Calculations on Ca1 Ga1 Li1 (P-6m2, hexagonal) ((0001) in-plane biaxial strain of -2.4%) with LDA yield a calculated Eg of 0.0 eV.
Calculations on O6 Pb2 Ti1 Zr1 (Amm2, orthorhombic) with HSE06 yield a calculated minimum direct band gap of 3.658 eV.
With HSE06, we obtain for ε-FeSi (P2_13, cubic) (at a pressure of 6 GPa) (remark: doubtful: the step to a band edge, which was taken from another method's bands, may not hold here) a calculated minimum direct band gap of 1.406 eV. When FeSi (cubic FeSi (B20), P213) at ambient pressure is measured, the smallest direct gap is 0.07 eV (single crystal, 7 K, spectroscopic ellipsometry).
With PBE, we obtain for a 2D slab of Pt1 S3 Se1 Ti1 (lattice parameters set to SnPtS3Se values) a mean nearest-neighbour distance of 2.423 angstrom, a thickness d from the bottommost to the topmost atom of 2.795 angstrom and a mean distance between the titanium site and the 6 closest atoms of 2.532 angstrom.
Calculations on sarcopside-type Ni3P2O8 (at a pressure of 6 GPa) with LDA+U yield a net magnetization of 0.5 μB per atom.
With PBEsol, we obtain for C5 Hf1 Nb3 W1 (R3m, rhombohedral) ((0001) in-plane biaxial strain of -0.5%) an average volume per atom of 11 Å^3/atom.
With PBEsol, we obtain for Fe1 Ge4 Mn3 (R3, rhombohedral) a density of states N(E) averaged over approximately EF ± 0.2 eV of 0.552 states/eV per atom, a spin polarization P close to the Fermi level of -51.49 % and a largest atomic spin magnetic moment of 2.089 Bohr magnetons.
With PBEsol, we obtain for Ge1 Si1 Ti1 (P2, monoclinic) a density of states N(E) averaged over approximately EF ± 0.4 eV of 0.376 states/eV per atom.